[SevenNet-0+D3(BJ) (machine-learned potential)] rhombohedral CdMnS2 (space group R3m, No. 160) (remark: not the ground state): enthalpy of formation = -0.7 eV/atom
[M11] monoclinic LiAgHgSiSe4 (space group Pc, No. 7): calculated minimum direct band gap = 6.006 eV
[B1WC] rhombohedral Ba4SrTe5 (space group R-3m, No. 166): calculated minimum direct band gap = 2.905 eV
[DFT-LDA] tetragonal BaZnO2 (space group P4/nmm, No. 129): average volume per atom = 14 A^3/atom; vs experimental value: BaZnO2 (P3121): volume 17.00 Å³/atom (diffraction)
[r2SCAN meta-GGA] WC-type ZrTe, uniaxially strained by -1.2% along [11-20]: mean transverse normal strain = 0.338 %
[HSEsol+SOC] monoclinic Cu2ZnGeS2Te2 (space group C2, No. 5), +2.4% (001) biaxial strain: calculated band-gap energy = 0.9 eV
[r2SCAN meta-GGA] tetragonal Mn4Fe2PbGa (space group P-4m2, No. 115) (remark: not the ground state; doubtful: it includes the strain energy of another functional's geometry): enthalpy of formation = 0.3 eV/atom
[AM05] orthorhombic W2IrRh3Al2 (space group Cmcm, No. 63) (remark: doubtful: it includes the strain energy of another functional's geometry): energy relative to the ordered I4mm structure = -0.750 meV per atom
[PET-OMat-S (machine-learned potential)] trigonal NaLiHfF6 (space group P312, No. 149): average volume per atom = 13 A^3/atom
[DFT (PBEsol)] triclinic C4H12I4N2 (space group P-1, No. 2), external pressure of 8 GPa: min. optical phonon freq. at Γ (imag. as negative) = 56.94 cm^-1, ⟨ε_∞⟩ = 6.039, isotropically averaged refractive index n(λ → ∞) = 2.457
[r2SCAN meta-GGA] rhombohedral V7Cr6 (space group R-3m, No. 166): mean density of states in a window of roughly ±0.4 eV centred on E_F = 0.920 states/eV per atom
[PBEsol+SOC] cubic Na3ReH6 (space group Fm-3m, No. 225): mean density of states in a window of roughly ±0.2 eV centred on E_F = 0.354 states/eV per atom, maximum local spin moment = 1.695 μ_B, maximum absolute site-resolved orbital moment m_orb = 0.382 μ_B
[DFT (PBEsol)] Pb2Cd3SeTe4 (space group I4mm), at 6 GPa: calculated band-gap energy = 0.0 eV
[SevenNet-0 (machine-learned potential)] tetragonal LiNbPt2 (space group P4/mmm, No. 123), +2% (001) biaxial strain: ΔE vs. the undeformed cell = 6.691 meV per atom, mean biaxial stress (tension positive) = 3.328 GPa
[DD-RSH-CAM] LiLa2O3H (space group Immm): calculated band-gap energy = 3.8 eV
[r2SCAN meta-GGA] CsCl-type UAs (remark: doubtful): speed of sound (longitudinal, polycrystalline) = 3.646 km s⁻¹, isotropic aggregate V_S = 1.819 km s⁻¹, Debye temperature derived from elastic moduli = 216.5 K